Computed values

InGa3AsBi3 (R3m), on the lattice of InGa3AsSb3
functional: PBEsol
electronic DOS in a window of about ±0.2 eV centered on the Fermi energy: 0.114 states/eV per atom

Ba2SrSc (P4mm)
functional: LDA
formation energy: 0.21 eV atom⁻¹

Zr4TiVN6 (P3m1)
functional: r2SCAN-L
remark: doubtful: it includes the strain energy of another functional's geometry
formation energy: -1.70 eV atom⁻¹

MoFeIr2 (I-4m2)
functional: PBEsol
elastic modulus C13: 239.2 GPa
elastic modulus C33: 556.3 GPa
elastic modulus C44: 227.9 GPa
Poisson's ratio νH in the Hill approximation: 0.269
isotropic aggregate VP: 5.961 km s⁻¹
polycrystalline shear wave velocity: 3.351 km s⁻¹

Ca2HfZrP4 (P2/m)
functional: BEEF-vdW
electronic DOS in a window of about ±0.2 eV centered on the Fermi energy: 0.123 states/eV per atom

Hf3ZrAl2 (P-3m1)
functional: HSE06
computed energy band gap: 0.00 eV

CaAg2TiS4 (I-4)
functional: PBEsol
elastic modulus C13: 55.84 GPa
elastic modulus C33: 73.28 GPa
elastic modulus C44: 3.06 GPa
Poisson's ratio νH in the Hill approximation: 0.455
isotropic aggregate VP: 4.177 km s⁻¹
polycrystalline shear wave velocity: 1.203 km s⁻¹

PbGe2 (P-3m1), at the lattice parameters of SnGe2
functional: r2SCAN
electronic DOS in a window of about ±0.2 eV centered on the Fermi energy: 0.102 states/eV per atom

Hf2Ge (I4/mcm), +4.5% [100] uniaxial strain, lateral dimensions fixed
functional: r2SCAN
mean nearest-neighbour (NN) spacing: 2.784 angstrom
shortest Hf–neighbor distance in the first coordination shell: 2.857 angstrom
maximum distance from Hf to its first-shell neighbors: 3.682 angstrom

Sc2InGaO6 (P-3m1)
functional: SG4
Debye temperature (elastic): 428.0 K

chalcopyrite AgAlTe2
functional: revM06
computed energy band gap: 3.58 eV
experiment: band gap 2.27 eV (chalcopyrite, 300 K)

GaAl2AsN2 (P3m1)
functional: AM05
electronic DOS in a window of about ±0.4 eV centered on the Fermi energy: 0.126 states/eV per atom

kesterite Cu2ZnSnSe4 (I-4), at 3 GPa
functional: HSE06
computed minimum direct energy gap: 0.896 eV
experiment: Cu2ZnSnSe4 (I-4) at ambient pressure: band gap 1.0 eV

CuSc2AsS2 (I-4m2)
functional: HSE06
computed energy band gap: 1.89 eV

CuAl5 (C2/m)
functional: r2SCAN
density ρ: 3.635 g/cm³
mean nearest-neighbour (NN) spacing: 2.740 angstrom
length of lattice vector a: 4.814 angstrom
b-axis lattice constant: 8.371 angstrom
cell length c: 4.763 angstrom
conventional-cell β: 109.2 deg

YScIn2N4 (R-3m)
functional: PBEsol
atomic volume: 12.6 Å3/atom

WTe2O8 (P-3m1)
functional: rVV10
remark: doubtful: the cell is unstable against strain in DFT
elastic modulus C11: 104.4 GPa
elastic modulus C12: 243.7 GPa
elastic modulus C13: 43.03 GPa
elastic modulus C33: 36.35 GPa
elastic modulus C44: 38.73 GPa

HfZrO (P3m1)
functional: OFR2
remark: doubtful: it includes the strain energy of another functional's geometry
formation energy: -1.84 eV atom⁻¹

Ta5W (P-3m1)
functional: PBEsol
remark: without LO-TO splitting
highest-frequency Γ mode without LO–TO splitting: 180 cm-1

SnSTe (I212121), -1% uniaxial strain along [100]
functional: SevenNet-l3i5+D3(BJ) (machine-learned potential)
remark: doubtful: it relaxed to a cell whose proportions differ from the given one's by over 8%
strain energy: 0.176 meV per atom
stress along the uniaxial loading direction (positive for tension): -0.170 GPa

Mo2Si3C5 (R3m), +2% biaxial strain in the (0001) plane
functional: PBEsol+DMFT
maximum long-time d-shell magnetic moment in the paramagnetic phase: 0.243 μ_B
maximum short-time (τ = 0) d-shell moment: 1.748 μ_B
QP mass enhancement: 1.205

Hf2TiMnAl3 (P6mm)
functional: SevenNet-l3i5 (machine-learned potential)
atomic volume: 17.3 Å3/atom

NbCo2Cu (Fm-3m)
functional: SevenNet-0 (machine-learned potential)
elastic modulus C11: 195.9 GPa
elastic modulus C12: 202.7 GPa
elastic modulus C44: 40.01 GPa

Zr2InSn (P4/mmm)
functional: r2SCAN+SOC
formation energy: -0.44 eV atom⁻¹